Simulation summary

formula, symmetry, case, theory, volume [Å³/atom], expt.
anorpiment (As2S3), -, 1 GPa, r2SCAN+D3(BJ), 23.4, As2S3 (P-1) at ambient pressure: volume 24.42 Å³/atom (diffraction)
cubic AlLaF6, "Fm-3m, #225", -1% [110] uniaxial strain, PBEsol, 17.6, -
cubic Li4HF3, "Pm-3m, #221", +1.5% [111] uniaxial strain, LDA, 7.8, -
trigonal Ca3Sc3Si2TaO14, "P321, #150", -, MACE-MPA-0 (machine-learned potential), 13.4, -
orthorhombic Si2C3, "Imma, #74", +2.4% biaxial strain parallel to (010), r2SCAN+D3(BJ)-ATM, 11.5, -
rhombohedral H6SeSBr2, "R3m, #160", -0.5% biaxial strain parallel to (0001), MACE-MPA-0+D3(BJ) (machine-learned potential), 17.1, -
tetragonal Bi2MgCaRb2, "P-4m2, #115", -, LDA, 36.1, -
hexagonal In2AuNi3, "P6/mmm, #191", -0.8% biaxial strain parallel to (0001), LDA, 15.7, -
rhombohedral Sn2CdPb2S5, "R-3m, #166", -0.5% biaxial strain parallel to (0001), PET-OMat-S (machine-learned potential), 24.8, -
rhombohedral KCN, "R3m, #160", 5 GPa, BLYP, 17.4, -
rhombohedral Ta5C3P2, "R-3m, #166", -1.5% [0001] uniaxial strain, PET-OMat-S (machine-learned potential), 13.0, -
orthorhombic Ga2In2YN5, "Immm, #71", -, SevenNet-0 (machine-learned potential), 12.1, -